Cs4BaBr6 (R-3c), +1.2% uniaxial strain along [11-20]
functional: DFT (PBE)
volume: 47.9 Å³/atom

MnNbP2 (P-3m1, No. 164), at 4.5 GPa
functional: MACE-MPA-0 (machine-learned potential)
volume: 13.9 Å³/atom

Ta3C2 (R3m, No. 160)
functional: DFT-LDA
volume: 12.3 Å³/atom

InGaP2 (Pmn21)
functional: DFT-LDA
volume: 22.0 Å³/atom

BiSbSTe2 (Cm, No. 8), +0.8% biaxial strain in the (100) plane
functional: PBE+D3(BJ)
volume: 29.9 Å³/atom

palladium (I4/mmm, No. 139)
functional: GFN1-xTB (tight binding)
volume: 15.8 Å³/atom
expt.: Pd (Fm-3m): volume 14.71 Å³/atom (diffraction)

strontium germanate (R32, No. 155)
functional: DFT (PBE)
volume: 13.2 Å³/atom
expt.: SrGeO3 (C2/c): volume 15.91 Å³/atom (293 K, diffraction)

lithium gallate (P6_3/mmc, No. 194)
functional: PBE+D4
volume: 11.0 Å³/atom
expt.: LiGaO2 (Pna21): volume 10.75 Å³/atom (diffraction)

HfTiO4 (I41md), +1.5% biaxial strain in the (001) plane
functional: DFT-LDA
volume: 11.3 Å³/atom

AlB2-type VB2 (P6/mmm), at 16 GPa
functional: DFT (PBE)
volume: 7.5 Å³/atom
expt.: VB2 (P6/mmm) at ambient pressure: volume 7.93 Å³/atom (295 K, diffraction)

Ba2TiPbO6 (P4/mmm)
functional: DFT (r2SCAN)
volume: 14.3 Å³/atom

rhombohedral potassium niobate (R3m, No. 160)
functional: CHGNet 0.3.0 (machine-learned potential)
volume: 13.7 Å³/atom
expt.: KNbO3 (P4mm): volume 12.98 Å³/atom (diffraction)

TiMoSe2S2 (P-6m2, No. 187), -2% biaxial strain in the (0001) plane
functional: GFN1-xTB (tight binding)
remark: doubtful: it relaxed to a cell whose proportions differ from the given one's by over 8%
volume: 18.0 Å³/atom

IrNiGeSi (Pmc21)
functional: PET-OMat-S (machine-learned potential)
volume: 14.0 Å³/atom

titanium nitride, -4.5% biaxial strain in the (001) plane
functional: GFN1-xTB (tight binding)
volume: 8.8 Å³/atom
expt.: unstrained TiN (Fm-3m): volume 9.49 Å³/atom (diffraction)

Ge2Sc2O5 (P-3m1, No. 164)
functional: rVV10
volume: 13.3 Å³/atom